Simulation summary

Task: estimate the PBEsol result for Ba2TiSnO6 (space group Pmm2) (+1% biaxial strain in the (010) plane).
Answer: atomic volume 13.6 Å^3/atom

Q: What does PET-OMAD-S (machine-learned potential) give for orthorhombic caesium lead bromide ((001) plane strained biaxially by -2.4%)?
A: The atomic volume is 35.7 Å^3/atom.
As measured, unstrained CsPbBr3 (Pnma) has a volume of 39.83 Å³/atom (diffraction).

Q: What does AM05 give for trigonal ordered Hg0.5Cd0.5S0.75Se0.25 (space group P3m1)?
A: The atomic volume is 26.3 Å^3/atom.

Task: estimate the r2SCAN result for Heusler MnNi2Ge (space group Fm-3m) (at 3 gigapascals).
Answer: atomic volume 11.8 Å^3/atom

Q: What does PET-OMat-S (machine-learned potential) give for cubic zirconium(III) nitride (ZrN) (space group Fm-3m) (at 9 gigapascals)?
A: The atomic volume is 11.7 Å^3/atom.
When ZrN (Fm-3m) at ambient pressure is measured, the volume is 11.99 Å³/atom (diffraction).

Q: What does PBE give for monoclinic NiPt2IrSi4 (space group Pm)?
A: The atomic volume is 14.4 Å^3/atom.

Task: estimate the PET-OMat-S (machine-learned potential) result for Au3Ag2Sn (space group C2/m).
Answer: atomic volume 19.0 Å^3/atom

Task: estimate the GFN1-xTB (tight binding) result for rhombohedral Ti2CN (space group R-3m) ((0001) plane strained biaxially by +1%).
Answer: atomic volume 9.6 Å^3/atom

Q: What does PBEsol give for trigonal ordered W0.5Mo0.5N (space group P3m1)?
A: The atomic volume is 9.9 Å^3/atom.

Q: What does PBEsol give for rock-salt vanadium(III) nitride?
A: The atomic volume is 8.4 Å^3/atom.
Experiment gives VN (Fm-3m) a volume of 8.77 Å³/atom (diffraction).

Task: estimate the PET-OMat-S+D3(BJ) (machine-learned potential) result for trigonal Al2Ga4P3As3 (space group P3m1) (under uniaxial strain of -0.5% in the [11-20] direction).
Answer: atomic volume 21.5 Å^3/atom

Task: estimate the LDA result for tetragonal CaSe2 (space group I4/mmm).
Answer: atomic volume 23.9 Å^3/atom

Task: estimate the r2SCAN result for rhombohedral SnSc2BaO6 (space group R32).
Answer: atomic volume 13.5 Å^3/atom

Q: What does PBEsol give for hexagonal ZrHf2Y (space group P-6m2) (at 1.5 gigapascals)?
A: The atomic volume is 23.1 Å^3/atom.

Q: What does PET-MAD-S 1.6 (machine-learned potential) give for rhombohedral ordered Hf0.5Zr0.5C (space group R-3m)?
A: The atomic volume is 12.8 Å^3/atom.

Task: estimate the PBE result for RuCoPtSi6 (space group Fmm2).
Answer: atomic volume 14.7 Å^3/atom

Task: estimate the r2SCAN+rVV10 result for Sc4InN5 (space group Immm).
Answer: atomic volume 11.6 Å^3/atom

Task: estimate the PBEsol result for monoclinic MnCdSeTe (space group Cm).
Answer: atomic volume 28.6 Å^3/atom

Task: estimate the PBEsol result for FeB-type titanium monosilicide (space group Pnma) (under uniaxial strain of +1.6% in the [001] direction).
Answer: atomic volume 14.6 Å^3/atom

Q: What does CHGNet 0.3.0 (machine-learned potential) give for C15 Zn2Hf (space group Fd-3m)?
A: The atomic volume is 16.6 Å^3/atom.
Experiment gives Zn2Hf (Fd-3m) a volume of 16.34 Å³/atom (diffraction).

Task: estimate the PBEsol result for AlB2N2P (space group P3m1).
Answer: atomic volume 9.4 Å^3/atom

Q: What does SevenNet-0 (machine-learned potential) give for Nb4AsP3 (space group C2)?
A: The atomic volume is 16.7 Å^3/atom.

Q: What does LDA give for tetragonal ordered NaAuSe0.5Te0.5 (space group P4mm)?
A: The atomic volume is 21.8 Å^3/atom.

Q: What does rev-vdW-DF2 give for trigonal SnHfS3Se (space group P3m1) (under uniaxial strain of +2.4% in the [1-100] direction)?
A: The atomic volume is 23.6 Å^3/atom.